First-principles data

| Formula | Space group | Case | Method | Calculated band gap [eV] | measured |
|---|---|---|---|---|---|
| orthorhombic Ga5AlN6 | Cmmm | -1% equibiaxial strain in (001) | HISS | 2.59 | - |
| tetragonal Cs2ScCl5 | P4/mmm | - | N12-SX | 5.05 | - |
| tetragonal SrCdF4 | I41/a | lattice parameters set to SrZnF4 values | HSE06 | 6.55 | - |
| orthorhombic Ti4CoCuAl4 | Amm2 | - | HSE06 | 0.00 | - |
| monoclinic SiO2 (silicon dioxide) | C2 | uniaxial strain ε = -1.5% along [100] | HSE06 | 7.56 | unstrained SiO2 (amorphous): band gap 9.1 eV |
| MgZn3S4 | Pm | - | DSH | 4.34 | Zn0.75Mg0.25S (alloy, P63mc): band gap 3.95 eV (film, 300 K, optical transmission) |
| hexagonal BaCdGe | P63/mmc | - | HSE06 | 0.00 | - |
| orthorhombic CaAuIn2 | Cmcm | - | optB88-vdW | 0.00 | band gap 0 eV (metallic, no gap) |
| rhombohedral Cd2Zn3Se5 | R3m | - | HSE06 | 1.74 | - |
| hexagonal trilithium phosphide | - | - | HSE06@PBE | 1.31 | - |
| monoclinic In2Al2NP3 | C2 | lattice parameters set to Ga2Al2NP3 values | HSE06 | 1.32 | - |
| ZnAl2O4 spinel | Fd-3m | -1% biaxial strain in the (110) plane | HSE06 | 6.03 | - |
| Zr2Ni2GaSb | I-42d | - | PBEsol+DMFT | 0.55 | - |
| orthorhombic CuAgSn8 | C222 | - | HSE06 | 0.00 | - |
| AlLaPtAu | R3m | - | r²SCAN | 0.00 | - |
| rhombohedral CsSnF3 (cesium trifluorostannate) | R3c | - | DD-r2SCANH+SOC | 6.71 | - |